With DFT (PBEsol), we obtain for the (0001) facet of iridium (Ir) (#194) (11.1 Å thick layer) a calculated band gap Eg of 0.00 eV. When bulk Ir (Fm-3m) is measured, the band gap is 0 eV (a metal, no gap).
With GW (G0W0 from PBEsol), we obtain for Li₄ZnN₂ (#166) a calculated band gap Eg of 2.00 eV.